Rh$_{3}$Te$_{4}$(20$\bar{1}$) slab (space group C2/m, monoclinic)
functional: DFT-r2SCAN
surface energy: 0.33 J/m2

MgO (space group Fm-3m)
functional: DFT-r2SCAN
elongation of the equilibrium shape: 1
flatness of the equilibrium shape: 1
share of the equilibrium shape on its main form of face: 100 %
mean surface energy of the equilibrium shape: 1.11 J/m²
formation energy of a 5 nm particle: -2.906 eV per atom
sphericity of the equilibrium shape: 0.806
observed: mean surface energy 1.2 J/m² (approximate)

Mg$_{2}$TeSe (space group R3m, rhombohedral), Si$_\text{Se}$
functional: the study of a defect (r²SCAN+rVV10, against HSE06's band edges)
defect's formation energy in mid-gap, under the growth that favours it: 2.68 eV

Ca5Sb3 (space group P63/mcm)
functional: r²SCAN+rVV10
elongation of the equilibrium shape: 1
flatness of the equilibrium shape: 1.29
share of the equilibrium shape on its main form of face: 31 %
mean surface energy of the equilibrium shape: 0.758 J/m²
formation energy of a 5 nm particle: -1.005 eV per atom
sphericity of the equilibrium shape: 0.95

BiGaO4 (space group P2/c)
functional: DFT-r2SCAN
density: 8.28 g/cm³
energy above competing phases: 64 meV/atom
cohesive energy: 4.11 eV/atom

double perovskite WCoBa$_{2}$O$_{6}$
functional: r²SCAN+U
largest atomic moment: 2.65 μB
magnetisation: 0.00 T
lead of parallel spins over the best other order: -7 meV per magnetic atom
observed: ordered moment 2 μB (cubic double perovskite, rock-salt ordered, powder, for Co, 2 K, neutron diffraction), saturation moment per atom 0.21 μB (in a saturating field, 1.6 K, pulsed-field magnetization)

MgY$_{3}$N (space group Pm$\bar{3}$m, cubic)
functional: DFT-r2SCAN
density: 4.36 g/cm³
energy above competing phases: 2 meV/atom
cohesive energy: 4.60 eV/atom
states at Fermi level: 0.78 per eV per atom

SnLi$_{5}$P$_{3}$ (space group C2/c, monoclinic)
functional: DFT-r2SCAN
energy of formation: -0.63 eV/atom

Pb$_{3}$Na$_{2}$Br$_{8}$(10$\bar{1}$4) slab (space group R$\bar{3}$m, rhombohedral)
functional: r²SCAN+rVV10
surface energy: 0.23 J/m2

Bi$_{2}$Fe (space group I4/mcm, tetragonal)
functional: DFT-r2SCAN
volume: 23.9 Å³/atom

Ag$_{2}$SeF$_{6}$ (space group P4$_{2}$/mnm, tetragonal)
functional: r²SCAN+rVV10
density: 4.82 g/cm³
energy above competing phases: 80 meV/atom
cohesive energy: 3.06 eV/atom

AuAsI (space group Cmcm)
functional: r²SCAN+rVV10
energy of formation: 0.06 eV/atom